Simulation summary

formula	symmetry	case	theory	remark	n at 589 nm including e–h interaction	experiment
SrCa2O3	P-3m1, No. 164	at 3 GPa	HSE06+BSE	-	2.028	-
Li2InCl3	Immm, No. 71	-	HSE06+BSE	-	2.263	-
KBO2	I-42d, No. 122	-	HSE06+BSE	-	1.758	KBO2 (R-3c): refractive index 1.526 (at 589 nm, middle principal value)
KYO2	P6_3/mmc, No. 194	-	HSE06+BSE	-	1.986	-
AgHS	Aem2, No. 39	(100) in-plane biaxial strain of +0.75%	G0W0+BSE	-	2.428	-
Li3PS4	I-43m	-	HSE06+BSE	-	2.487	-
SrGa2O4	Fd-3m	on the lattice of SrSc2O4	HSE06+BSE	-	2.189	-
ilmenite-type MgGeO3	R-3, No. 148	-	HSE06+BSE	-	1.887	MgGeO3 (phase not stated): refractive index 1.759 (at 589 nm, greatest principal value)
BeZn2S3	Imm2	-	HSE06+BSE	-	2.535	-
CaZrGeO5	C2/c, No. 15	-	HSE06+BSE	-	2.007	-
t-ZrO2	-	(100) in-plane biaxial strain of -1%	G0W0+BSE	-	2.348	ZrO2 (tetragonal, P42/nmc): refractive index 2.05 (film, visible region, approximate)
GaSe	P6_3/mmc, No. 194	at the lattice parameters of GaS	G0W0+BSE	-	3.098	unstrained GaSe (phase not stated): refractive index 2.75 (single crystal, at 1547 nm)
Ga3AlN4	I-42m	-4.5% uniaxial strain along [001]	HSE06+BSE	-	2.343	-
Mg3ZnO4	Pm-3m, No. 221	ε_[111] = -1.5%, uniaxial	G0W0+BSE	-	1.811	-
GaAlN2	Pmn2_1, No. 31	(001) in-plane biaxial strain of -1.5%	HSE06+BSE	-	2.286	-
Mg4SiGeO8	F-43m, No. 216	-	HSE06+BSE	-	1.807	-
orthorhombic YAlO3	-	(001) in-plane biaxial strain of -2.4%	HSE06+BSE	-	2.039	unstrained YAlO3 (Pnma): refractive index 1.95 (298 K, Ce-activated)
Sn3HfO8	P-4m2, No. 115	at 2.5 GPa	HSE06+BSE	-	1.955	-
La4Sc2O9	P-3m1, No. 164	at the lattice parameters of La4Y2O9	HSE06+BSE	-	2.200	-
MgHgS2	R-3m	-0.5% biaxial strain in the (0001) plane	HSE06+BSE	-	2.723	-
BaZnO2	Cmcm, No. 63	-	HSE06+BSE	-	2.132	-
BaCa3O4	Pm-3m, No. 221	-	HSE06+BSE	-	2.011	-
matlockite-type BiOBr	-	-	HSE06+BSE	-	2.738	BiOBr (layered BiOBr, P4/nmm): refractive index 2.2 (nanostructure, at 1550 nm, in the basal plane, spectral ellipsometry)
6H-PbI2	P3m1, No. 156	-	G0W0+BSE	-	2.872	PbI2 (P-3m1): refractive index 2.7
monoclinic HfO2	P21/c	-	HSE06+BSE	-	2.219	HfO2 (monoclinic, P21/c): refractive index 1.88 (film, at 630 nm, sputtered 120 min, 410 nm thick, spectrophotometry)
3C-SiC	F-43m, No. 216	strained +2.25% in shear between [110] and [001]	HSE06+BSE	-	2.742	unstrained SiC (F-43m): refractive index 2.55 (300 K)
NH4At	Imm2, No. 44	-	HSE06+BSE	doubtful: the result may have an error that comes from the set-up or the analysis	1.712	-
rhombohedral perovskite LaAlO3	-	ε_[11-20] = +2%, uniaxial	HSE06+BSE	-	2.161	unstrained LaAlO3 (R-3c): refractive index 2 (single crystal, at 611 nm)
Mg2HfO4	Fd-3m, No. 227	at 8 GPa	HSE06+BSE	-	1.933	-
zinc-blende MgSe	F-43m	+2.25% biaxial strain in the (111) plane, other dimensions held	G0W0+BSE	-	2.234	unstrained MgSe (rock salt, Fm-3m): refractive index 2.44 (at 589 nm)
GaAl3N4	R3m	at 12 GPa	G0W0+BSE	-	2.197	-
orthorhombic LaScO3	-	ε_[010] = +2.4%, uniaxial	G0W0+BSE	-	2.103	LaScO3 (Pnma): refractive index 2.11 (film, ellipsometry at 400 nm)